{"formula": "PtSi", "sg": "#198", "xc": "DFT-r2SCAN", "volume [Å³/atom]": 15.0, "expt.": "PtSi (Pnma): volume 14.79 Å³/atom (diffraction)"}
{"formula": "Na2CuCoSe2", "sg": "#51", "xc": "DFT-r2SCAN", "formation energy [eV/atom]": -0.63}
{"formula": "CaMgMnP2", "sg": "#156", "xc": "DFT-r2SCAN", "formation energy [eV/atom]": -1.04}
{"formula": "Ni2W3Cl14", "sg": "#2", "xc": "r²SCAN+U+rVV10", "lead of parallel spins over the best other order [meV per magnetic atom]": -118}
{"formula": "MgAl2TeSe3", "sg": "#1", "xc": "r²SCAN+rVV10", "formation energy [eV/atom]": -1.02}
{"formula": "Fe2GeO5", "sg": "#2", "xc": "r²SCAN+U", "gain of the lowest order found, collinear or not, over the try's own [meV per magnetic atom]": 0.0, "gain of a non-collinear order with the crystal held [meV per magnetic atom]": 0.0, "gain of a non-collinear order over the lowest collinear one [meV per magnetic atom]": 0.0, "gain of a non-coplanar order over the lowest flat or collinear one [meV per magnetic atom]": 0.0, "lead of the lowest order, collinear or not, over parallel spins [meV per magnetic atom]": 48, "magnetisation with spins free to turn [T]": 0.00}
{"formula": "CoSc2VN4", "sg": "P21/c", "xc": "DFT-r2SCAN", "formation energy [eV/atom]": -1.32}
{"formula": "Li4Co3CrO8", "sg": "R-3m", "xc": "r²SCAN+U", "magnetic moment [μB/atom]": 0.00}
{"formula": "Pd2HfO6", "sg": "#60", "xc": "DFT-r2SCAN", "volume [Å³/atom]": 11.1}
{"formula": "NaAlTe2", "sg": "#5", "case": "(001) surface", "xc": "DFT-r2SCAN", "surface energy [J/m2]": 0.14}
{"formula": "Cu2WO6", "sg": "#4", "xc": "DFT-r2SCAN", "largest atomic moment [μB]": 0.67, "magnetisation [T]": 0.12, "lead of parallel spins over the best other order [meV per magnetic atom]": -31}
{"formula": "Fe3Ni2", "sg": "#12", "xc": "DFT-PBEsol", "density [g/cm³]": 8.68, "energy above competing phases [meV/atom]": 80, "states at Fermi level [per eV per atom]": 0.96}